ordered Si0.5Ge0.2Sn0.3 (space group #160) was studied in DFT (PBEsol), where its a-axis lattice constant equals 4.080 angstrom, its c equals 50.74 angstrom, its calculated density equals 4.371 g cm⁻³, its mean nearest-neighbour distance equals 2.460 angstrom, its shortest Ge nearest-neighbour distance equals 2.459 angstrom and its maximum first-shell Ge–neighbour separation r_max equals 2.648 angstrom.
Within DFT (PBEsol), SrHfRu4Si4 (space group C2/m) (+1.6% biaxial strain in the (010) plane) is found to have an a-axis lattice constant of 10.47 angstrom, a unit cell dimension b of 4.067 angstrom, a c of 8.425 angstrom, a calculated density of 7.913 g cm⁻³, a mean nearest-neighbour distance of 2.483 angstrom and a shortest Hf nearest-neighbour distance of 3.075 angstrom.
Within DFT (PBE), Na5MnO4 (space group #31) (FM ordering) is found to have an a-axis lattice constant of 7.835 angstrom, a unit cell dimension b of 6.051 angstrom, a c of 5.864 angstrom, a calculated density of 2.794 g cm⁻³ and a mean nearest-neighbour distance of 2.110 angstrom.
Within DFT (PBEsol), NbTeF2 (space group P4/mmm) is found to have an a-axis lattice constant of 4.044 angstrom, a c of 5.378 angstrom, a calculated density of 4.882 g cm⁻³, a mean nearest-neighbour distance of 2.189 angstrom, a shortest Nb nearest-neighbour distance of 2.022 angstrom and a maximum first-shell Nb–neighbour separation r_max of 2.022 angstrom.
Within DFT (PBE), Co8Zn2Al3 (space group R3c) is found to have an a-axis lattice constant of 7.011 angstrom and a c of 22.06 angstrom.
NbRu3O8 (space group Cmmm) (-4.5% uniaxial strain along [100]) was studied in DFT (PBE), where its a-axis lattice constant equals 6.382 angstrom, its unit cell dimension b equals 6.647 angstrom, its c equals 6.139 angstrom, its calculated density equals 6.684 g cm⁻³, its mean nearest-neighbour distance equals 1.964 angstrom and its shortest Ru nearest-neighbour distance equals 1.902 angstrom.
TiCoSi4 (space group #22) (pressure: 20 GPa) was studied in DFT (PBEsol), where its a-axis lattice constant equals 4.389 angstrom, its unit cell dimension b equals 7.541 angstrom, its c equals 8.326 angstrom, its calculated density equals 5.281 g cm⁻³, its mean nearest-neighbour distance equals 2.434 angstrom and its avg. NN distance at the Co site (10 neighbors) equals 2.488 angstrom.
La2AgInSb4 (space group #115) (pressure: 3 GPa) was studied in DFT (r2SCAN), where its a-axis lattice constant equals 4.389 angstrom, its c equals 11.12 angstrom, its calculated density equals 7.654 g cm⁻³, its mean nearest-neighbour distance equals 3.105 angstrom, its shortest In nearest-neighbour distance equals 3.030 angstrom and its maximum first-shell In–neighbour separation r_max equals 3.103 angstrom.
Within DFT (r2SCAN), Ca5Ga2As6 (space group #55) (+1.2% isotropic strain within the (100) plane) is found to have an a-axis lattice constant of 11.33 angstrom, a unit cell dimension b of 13.34 angstrom, a c of 4.203 angstrom, a calculated density of 4.127 g cm⁻³, a mean nearest-neighbour distance of 2.698 angstrom and a shortest Ga nearest-neighbour distance of 2.475 angstrom. Experiment gives Ca5Ga2As6 (Pbam) a = 11.357, b = 13.224, c = 4.138 Å (diffraction, on the paper's own axes). Experiment gives unstrained Ca5Ga2As6 (orthorhombic, Pbam) a density of 4.218 g/cm³ (X-ray density).
Within DFT (PBEsol), GeSn2N4 (space group #6) is found to have an a-axis lattice constant of 8.458 angstrom, a unit cell dimension b of 3.306 angstrom, a c of 8.484 angstrom, a calculated density of 5.848 g cm⁻³, a mean nearest-neighbour distance of 1.940 angstrom and a cell angle beta (conventional cell) of 118.8 degrees.
Within PBE+U, Pb4Mn2O7 (space group #64) is found to have an a-axis lattice constant of 14.12 angstrom, a unit cell dimension b of 5.523 angstrom and a c of 10.84 angstrom.
In3GaSe3S (space group #156) (-0.75% isotropic strain within the (0001) plane) was studied in PBE+D3(BJ), where its a-axis lattice constant equals 3.896 angstrom, its c equals 16.52 angstrom, its calculated density equals 5.222 g cm⁻³, its mean nearest-neighbour distance equals 2.579 angstrom, its shortest S nearest-neighbour distance equals 2.538 angstrom and its maximum first-shell S–neighbour separation r_max equals 2.538 angstrom.
CuIn5Se8 (space group #111) was studied in DFT (PBEsol), where its a-axis lattice constant equals 5.752 angstrom, its c equals 11.43 angstrom, its calculated density equals 5.574 g cm⁻³, its mean nearest-neighbour distance equals 2.526 angstrom, its shortest Cu nearest-neighbour distance equals 2.415 angstrom and its maximum first-shell Cu–neighbour separation r_max equals 2.415 angstrom.
Hf4AlN3 (space group P63/mmc) (+1% biaxial strain in the (0001) plane) was studied in DFT (PBE), where its a-axis lattice constant equals 3.228 angstrom, its c equals 24.64 angstrom, its calculated density equals 11.70 g cm⁻³, its mean nearest-neighbour distance equals 2.342 angstrom, its shortest Al nearest-neighbour distance equals 2.948 angstrom and its maximum first-shell Al–neighbour separation r_max equals 3.228 angstrom.
InTaS2Se2 (space group #6) was studied in r²SCAN+D3(BJ), where its a-axis lattice constant equals 5.979 angstrom, its unit cell dimension b equals 3.627 angstrom, its c equals 6.703 angstrom, its calculated density equals 5.922 g cm⁻³, its mean nearest-neighbour distance equals 2.515 angstrom and its cell angle beta (conventional cell) equals 92.49 degrees.
LiAg3 (space group #139) (+0.5% isotropic strain within the (001) plane) was studied in DFT (PBEsol), where its a-axis lattice constant equals 4.013 angstrom, its c equals 7.998 angstrom, its calculated density equals 8.524 g cm⁻³, its mean nearest-neighbour distance equals 2.833 angstrom, its shortest Ag nearest-neighbour distance equals 2.833 angstrom and its maximum first-shell Ag–neighbour separation r_max equals 2.837 angstrom.
Zr2TiN3 (space group P-3m1) was studied in DFT (PBEsol), where its a-axis lattice constant equals 3.149 angstrom, its c equals 7.680 angstrom, its calculated density equals 6.859 g cm⁻³, its mean nearest-neighbour distance equals 2.207 angstrom, its shortest Ti nearest-neighbour distance equals 2.161 angstrom and its maximum first-shell Ti–neighbour separation r_max equals 2.161 angstrom.
Within DFT (PBEsol), Zn2SnGeO6 (space group #146) (+1.6% isotropic strain within the (0001) plane) is found to have an a-axis lattice constant of 5.243 angstrom, a c of 13.39 angstrom, a calculated density of 6.533 g cm⁻³, a mean nearest-neighbour distance of 1.958 angstrom, a shortest Zn nearest-neighbour distance of 1.997 angstrom and a maximum first-shell Zn–neighbour separation r_max of 2.018 angstrom.
TaSi5Ge6 (space group P-4m2) (at 2 GPa) was studied in DFT (PBEsol), where its a-axis lattice constant equals 3.873 angstrom, its c equals 17.04 angstrom, its calculated density equals 4.918 g cm⁻³, its mean nearest-neighbour distance equals 2.390 angstrom, its shortest Ge nearest-neighbour distance equals 2.375 angstrom and its maximum first-shell Ge–neighbour separation r_max equals 2.522 angstrom.
Mo4SSe7 (space group Cm) (+2.4% biaxial strain in the (100) plane) was studied in PBE+D3(BJ), where its a-axis lattice constant equals 25.74 angstrom, its unit cell dimension b equals 3.340 angstrom, its c equals 5.782 angstrom, its calculated density equals 6.640 g cm⁻³, its mean nearest-neighbour distance equals 2.511 angstrom and its shortest Mo nearest-neighbour distance equals 2.419 angstrom.
wurtzite AlSb was studied in DFT (PBEsol), where its a-axis lattice constant equals 4.349 angstrom, its c equals 7.161 angstrom, its calculated density equals 4.212 g cm⁻³, its mean nearest-neighbour distance equals 2.668 angstrom, its shortest Sb nearest-neighbour distance equals 2.668 angstrom and its maximum first-shell Sb–neighbour separation r_max equals 2.678 angstrom. In the lab, AlSb (cubic, F-43m) shows a density of 4.26 g/cm³ (298 K).
Within DFT (PBEsol), Ti2Pt2GeSi (space group #115) (+0.75% isotropic strain within the (001) plane) is found to have an a-axis lattice constant of 4.186 angstrom, a c of 5.830 angstrom, a calculated density of 9.533 g cm⁻³, a mean nearest-neighbour distance of 2.543 angstrom, a shortest Pt nearest-neighbour distance of 2.528 angstrom and a maximum first-shell Pt–neighbour separation r_max of 2.574 angstrom.
Within DFT (PBE), Pb2TiSnO6 (space group #225) is found to have an a-axis lattice constant of 8.095 angstrom, a calculated density of 8.478 g cm⁻³, a mean nearest-neighbour distance of 2.162 angstrom, a shortest Pb nearest-neighbour distance of 2.862 angstrom and a maximum first-shell Pb–neighbour separation r_max of 2.862 angstrom.
Within DFT (r2SCAN), Ge3C2S2 (space group #143) is found to have an a-axis lattice constant of 9.757 angstrom, a c of 3.311 angstrom, a calculated density of 3.723 g cm⁻³, a mean nearest-neighbour distance of 1.972 angstrom, a shortest S nearest-neighbour distance of 2.212 angstrom and a maximum first-shell S–neighbour separation r_max of 2.344 angstrom.
TiSi2O6 (space group #21) (+3% isotropic strain within the (001) plane) was studied in DFT (PBE), where its a-axis lattice constant equals 5.356 angstrom, its unit cell dimension b equals 9.799 angstrom, its c equals 5.648 angstrom, its calculated density equals 2.241 g cm⁻³, its mean nearest-neighbour distance equals 1.666 angstrom and its shortest Si nearest-neighbour distance equals 1.644 angstrom.
defect chalcopyrite CdIn2Te4 (space group I-4) (+0.8% uniaxial strain along [001]) was studied in DFT (PBEsol), where its a-axis lattice constant equals 6.216 angstrom, its c equals 12.52 angstrom, its calculated density equals 5.853 g cm⁻³, its mean nearest-neighbour distance equals 2.809 angstrom, its shortest Cd nearest-neighbour distance equals 2.821 angstrom and its maximum first-shell Cd–neighbour separation r_max equals 2.821 angstrom. In experiments on unstrained CdIn2Te4 (defect chalcopyrite, I-4), the density is 5.9 g/cm³. In experiments on unstrained CdIn2Te4 (thiogallate, I-4), a = 6.205, c = 12.4 Å.
MgZnO2 (space group P-4m2) was studied in DFT (PBE), where its a-axis lattice constant equals 3.278 angstrom, its c equals 4.563 angstrom, its calculated density equals 4.122 g cm⁻³, its mean nearest-neighbour distance equals 1.992 angstrom, its shortest Zn nearest-neighbour distance equals 2.007 angstrom and its maximum first-shell Zn–neighbour separation r_max equals 2.007 angstrom.
Within DFT (r2SCAN), ordered Ta0.75Nb0.25C (space group #12) (+0.8% uniaxial deformation along [010]) is found to have an a-axis lattice constant of 10.46 angstrom, a unit cell dimension b of 3.186 angstrom, a c of 5.471 angstrom, a calculated density of 12.65 g cm⁻³, a mean nearest-neighbour distance of 2.230 angstrom and a shortest Ta nearest-neighbour distance of 2.223 angstrom.
MnCoS (space group #216) (pressure: 3 GPa) was studied in DFT (PBEsol), where its a-axis lattice constant equals 5.314 angstrom, its calculated density equals 6.459 g cm⁻³, its mean nearest-neighbour distance equals 2.301 angstrom, its shortest Mn nearest-neighbour distance equals 2.301 angstrom, its maximum first-shell Mn–neighbour separation r_max equals 2.301 angstrom and its dilatation ΔV/V equals -1.758 %.
Within DFT (PBE), Si2CGe (space group #156) is found to have an a-axis lattice constant of 3.486 angstrom, a c of 11.80 angstrom, a calculated density of 3.765 g cm⁻³ and a mean nearest-neighbour distance of 2.069 angstrom.
CuPt-ordered InGaP2 (space group R3m) (-2% biaxial strain in the (0001) plane) was studied in DFT (PBE), where its a-axis lattice constant equals 3.972 angstrom, its c equals 20.13 angstrom, its calculated density equals 4.465 g cm⁻³, its mean nearest-neighbour distance equals 2.416 angstrom, its shortest Ga nearest-neighbour distance equals 2.373 angstrom and its maximum first-shell Ga–neighbour separation r_max equals 2.418 angstrom.
ZnGeN2 (space group R3m) was studied in DFT (PBEsol), where its a-axis lattice constant equals 3.181 angstrom, its c equals 15.75 angstrom, its calculated density equals 5.992 g cm⁻³ and its mean nearest-neighbour distance equals 1.873 angstrom.